Computed values

compound, symmetry, system, theory, remark, result, measured
Mg4La3Si4 (1 1 4) surface, Immm, -, r²SCAN, -, work function 3.73 eV, -
Pd3CaSi2 (1 0 0) surface, C2/m, -, r²SCAN, -, surface energy 1.20 J/m2, -
WMo, Cmmm, (112) surface, r²SCAN, -, work function 4.36 eV, -
SnCdSe, Cmme, -, r²SCAN+rVV10, -, width of the hyperbolic range of photon energy 0.00 eV; chroma C* 3; lightness L* 83.3; redness a* -2; yellowness b* -2; least plasma energy over polarisations 4.05 eV, -
Fe2Co2Al7, I4/mmm, -, r²SCAN, -, bulk modulus 162 GPa, -
CdPo, F-43m, -, r²SCAN+rVV10, -, volume 37.7 Å³/atom, volume = 37.01 Å³/atom (diffraction)
Rb2MoO8, P2_1/c, -, "r²SCANh, of the electrons alone, at long wavelengths", -, birefringence 0.016; refractive index 1.619, -
mullite-type Fe4Bi2O9, -, -, r²SCAN, -, bulk modulus 89 GPa, bulk modulus = 74 GPa (X-ray diffraction in a diamond anvil cell)
Mo3Gd2O12, C2/c, temperature: 300, "Boltzmann equation in PET-OMat, on a structure that the potential relaxed and DFT didn't", without scattering by spins, mean lattice thermal conductivity at 300 K by the Boltzmann equation in a learned potential 1.93 W/(m K); lattice thermal conductivity in its best direction at 300 K by the Boltzmann equation in a learned potential 2.18 W/(m K); lattice thermal conductivity in its worst direction at 300 K by the Boltzmann equation in a learned potential 1.73 W/(m K); ratio of the best direction's lattice thermal conductivity to the worst's at 300 K by the Boltzmann equation in a learned potential 1.26; mean lattice thermal conductivity with one isotope of each element at 300 K by the Boltzmann equation in a learned potential 1.94 W/(m K); lattice thermal conductivity along a at 300 K by the Boltzmann equation in a learned potential 2.17 W/(m K), -
Ti3Ca2O8, C2/m, -, r²SCANh, -, calculated band gap 4.15 eV, -
Ga2Cu2Se3S, C2, -, "AMSET without the carriers' screening of phonons (r²SCAN's bands fitted to HSE06's, with spin-orbit coupling)", -, mobility of electrons at 600 K by AMSET 286 cm²/(V s); Seebeck coefficient with 10¹⁹ electrons per cm³ at 600 K by AMSET -158 μV/K; mobility of electrons at 600 K by AMSET along the second-best axis 289 cm²/(V s); rate at which polar phonons scatter electrons in the pure crystal at 600 K 36.3 per ps; share of polar phonons in the pure crystal's scattering of electrons at 600 K 93 %; conductivity with 10¹⁹ electrons per cm³ at 600 K by AMSET 297 S/cm, -
InScS3, I4_1/amd, -, HSEsol, -, volume 22.7 Å³/atom, -
312 MAX phase SnTi3C2 (20-21) surface, -, -, r²SCAN, -, surface energy 1.94 J/m2, -
AlPt5Sb, P4/mmm, -, r²SCAN, -, net moment 0.00 μB/atom, -
ZnCdTe2, I-42d, -, r²SCAN+rVV10, -, "lowest optical vibration at Γ 40 cm⁻¹; highest vibration at Γ, with the longitudinal shift 197 cm⁻¹; polar coupling factor 1/ε∞ − 1/ε0 0.0347", -
BiLaBa, I4/mmm, -, r²SCAN, -, calculated band gap 0.00 eV, -
NbTi3La3Ba2O15, P3c1, -, HSE, -, energy of formation -3.33 eV/atom, -
AuInS2, P63/mmc, -, r²SCAN, -, volume 23.8 Å³/atom, -
Sc5Nb2C7, Cmmm, -, GGA-PBEsol, -, density 4.54 g/cm³; energy above competing phases 143 meV/atom; states at Fermi level 0.57 per eV per atom, -
CdMgSe2, P-4m2, -, a thermal average over PBEsol's bands (fitted to HSE06's), -, electrons' conductivity mass on HSE06's bands 0.180 mₑ, -
Pb3TlSe4, Cmmm, -, r²SCAN+rVV10, -, "spin polarisation of the current, negative for the minority spin 0.00 %; root-mean-square Fermi velocity 5.00 10⁵ m/s; lowest plasma frequency of any direction 2.46 eV; resistivity times mean free path 29.3 10⁻¹⁶ Ω m²; resistivity times mean free path, along the best axis 25.1 10⁻¹⁶ Ω m²; resistivity times mean free path, along the worst axis 43.3 10⁻¹⁶ Ω m²", -
GeSi3O8, Immm, -, "r²SCAN, quasi-harmonic to first order", -, mean linear thermal expansion at 300 K by r2SCAN 4.8 10⁻⁶/K; mean linear thermal expansion from 300 to 1000 K by r2SCAN 6.7 10⁻⁶/K; mean Grüneisen parameter at 300 K by r2SCAN 1.34; thermal pressure coefficient at 300 K by r2SCAN 3.96 MPa/K; thermal expansion along a at 300 K by r2SCAN 1.6 10⁻⁶/K; thermal expansion along b at 300 K by r2SCAN 7.3 10⁻⁶/K, -
Hf3SiC2, P6_3/mmc, -, rev-vdW-DF2, -, volume 14.5 Å³/atom, -
BiYO4, P2_1/c, -, r²SCANh, -, volume 13.3 Å³/atom, -
HfSc2Se4, Cmmm, -, "the Boltzmann equation for a metal (r²SCAN, scaled by Ziman's formula, with PBEsol's spin-orbit correction)", -, "phonon-limited resistivity at 77 K by Ziman's formula in r2SCAN, with any correction for spin-orbit coupling 12.74 μΩ cm", -
HfTi5N4, C2/m, -, r²SCAN, -, shear modulus 125 GPa; Young's modulus 313 GPa, -
Al2Zn4Sr3, C2/m, -, r²SCAN, -, shear modulus 21 GPa; Young's modulus 54 GPa, -
DyKO2, R-3m, -, r²SCAN, -, energy of formation -3.04 eV/atom, -
Rh2HfSc (3 3 1) surface, Fm-3m, -, r²SCAN, -, surface energy 1.73 J/m2, -
Cu2SmGe2, I4/mmm, -, r²SCAN, -, density 8.22 g/cm³; energy above competing phases -84 meV/atom; states at Fermi level 0.24 per eV per atom, -
ZnCd4S5, R3m, -, HSE06+D3, -, calculated least direct gap 2.28 eV; density 4.79 g/cm³; energy above competing phases 20 meV/atom, -
Sn2Ga3Ca3O12 (1 1 0) surface, Ia-3d, -, r²SCAN, -, surface energy 1.13 J/m2, -